DFT results

InAl5P3N3 (P3m1) by PET-MAD-S 1.6 (machine-learned potential) → elastic constant C44 46.10 GPa, Hill-averaged Poisson ratio 0.288, empirically predicted hardness H_V 8.196 GPa, isotropic aggregate V_P 7.374 km/s, transverse acoustic velocity v_T in polycrystalline form 4.026 km/s, Debye temperature Θ_D from the average sound velocity 531.7 K
ZrMoS4 (Pm) by LDA → formation enthalpy -1.21 eV per atom
Sr2NiCu (R3m) by PBEsol → lattice parameter along the a axis 4.154 Å, c lattice constant 23.09 Å, density 4.295 g/cc, mean nearest-neighbour distance 2.742 Å
Nb2MoZn (P4/mmm) by r²SCAN+rVV10 → formation enthalpy -0.09 eV per atom
sulfuric acid (C2/c), under 6 GPa by LDA → cell volume per atom 8.2 A^3/atom; vs measured: H2SO4 (C2/c) at ambient pressure: volume 11.15 Å³/atom (diffraction)
In3Ga3Sb2As3P (Cm) by r2SCAN → density 5.396 g/cc, mean nearest-neighbour distance 2.525 Å, lattice parameter along the a axis 15.86 Å, length of lattice vector b 4.228 Å, c lattice constant 10.05 Å, β angle of the conventional unit cell 105.8 °
In2AlNAs2 (I-4m2), -0.5% biaxial strain in the (001) plane by PBEsol → strain-induced change in total energy 0.379 meV atom⁻¹, mean in-plane stress σ_∥ (positive = tensile) -0.526 GPa
ScGa2AlN4 (P-4m2), -1% isotropic strain within the (110) plane by rSCAN → calculated E_g (direct) 3.072 eV
CuIr3 (Cmmm) by LDA+SOC → near-Fermi-level density of states (DOS, window half-width ≈ 0.2 eV) 1.384 states/eV per atom, Fermi-surface average of v_F 2.930 10⁵ m/s
MoIr3 (P6_3/mmc), +1.5% isotropic strain within the (0001) plane by TPSS → near-Fermi-level density of states (DOS, window half-width ≈ 0.2 eV) 0.624 states/eV per atom
CsRb3Tl2In2Te4 (Pm) by r2SCAN → effective mass of electrons 0.48 m_e
shandite-type Rh3In2S2 by r2SCAN → phonon-limited basal-plane resistivity at 300 K 62.66 uOhm cm, c-axis electron-phonon resistivity at 300 K 55.92 uOhm cm, electron-phonon mass enhancement parameter λ 0.454, electron mean free path at 300 K 3.691 nm
high-pressure clinoenstatite (magnesium metasilicate) (C2/c), -0.75% isotropic strain within the (001) plane by AM05 → cell volume per atom 10.1 A^3/atom; vs measured: unstrained MgSiO3 (Pbca): volume 10.39 Å³/atom (diffraction)
Li3TaSe4 (P-43m) by PBEsol → elastic constant C44 2.61 GPa, Hill-averaged Poisson ratio 0.275, isotropic aggregate V_P 2.173 km/s, transverse acoustic velocity v_T in polycrystalline form 1.210 km/s, Debye temperature Θ_D from the average sound velocity 129.3 K
In4AlPN4 (Imm2) by HSE06 (remark: doubtful: it includes the strain energy of another functional's geometry) → formation enthalpy -0.13 eV per atom
Ta3C2As (P6_3/mmc) by PET-OMat-S (machine-learned potential) → elastic constant C44 170.3 GPa, Hill-averaged Poisson ratio 0.266, isotropic aggregate V_P 5.548 km/s, transverse acoustic velocity v_T in polycrystalline form 3.131 km/s, Debye temperature Θ_D from the average sound velocity 438.1 K
NbReMo2Se8 (Pmm2), +1.5% isotropic strain within the (010) plane by rVV10 → cell volume per atom 21.9 A^3/atom
Sr3ZnN2O (P4/mmm) by HSE06 → density 4.771 g/cc, lattice parameter along the a axis 3.802 Å, average distance from the Sr site to its first coordination shell 2.656 Å
CaNi3Al2 (P6/mmm), under 4 GPa by r2SCAN → ΔV/V_0 -3.227 %
Ti2MoNi (P4/mmm) by r2SCAN → cell volume per atom 14.6 A^3/atom
CsRb2NbSe3Te (Cm) by r2SCAN → density 3.938 g/cc, mean nearest-neighbour distance 2.833 Å, lattice parameter along the a axis 9.063 Å, length of lattice vector b 10.84 Å, c lattice constant 7.728 Å, β angle of the conventional unit cell 122.3 °
SrLaPd2Sb2 (P-3m1) by LDA → near-Fermi-level density of states (DOS, window half-width ≈ 0.2 eV) 0.414 states/eV per atom
HfTaAl2 (P4/mmm) by r2SCAN → calculated bandgap energy 0.00 eV
Al2B2P3As (P3m1) by LDA → cell volume per atom 15.9 A^3/atom
Ag2B2SeS3 (P1) by HSE06 (remark: doubtful: it relaxed to a cell whose proportions differ from the given one's by over 8%) → formation enthalpy -0.29 eV per atom
WNbCSn (P-3m1) by OFR2 (remark: doubtful: it includes the strain energy of another functional's geometry) → formation enthalpy -0.13 eV per atom
lead tungstate (Cmcm) by PET-MAD-S 1.6 (machine-learned potential) → lowest zone-centre optic mode frequency (negative when imaginary) -247.5 cm^-1
InGa2AlO6 (R-3), (0001)-plane biaxial strain: +1.5%, cell clamped out of plane by PBEsol → low-frequency dielectric constant 14.6
Sr2MgS3 (P-3m1) by AM05 → calculated bandgap energy 2.45 eV
Zn4In3HgAl4 (I4mm) by rev-vdW-DF2 (remark: doubtful) → near-Fermi-level density of states (DOS, window half-width ≈ 0.4 eV) 0.326 states/eV per atom
CdBe4S4Se (R3m) by PET-MAD-S 1.6 (machine-learned potential) → elastic constant C44 35.33 GPa, Hill-averaged Poisson ratio 0.272, isotropic aggregate V_P 6.221 km/s, transverse acoustic velocity v_T in polycrystalline form 3.484 km/s, Debye temperature Θ_D from the average sound velocity 451.2 K
Sr5Te2S2Se (C2/m) by r2SCAN → isotropic aggregate V_P 4.272 km/s, transverse acoustic velocity v_T in polycrystalline form 2.531 km/s, Debye temperature Θ_D from the average sound velocity 262.5 K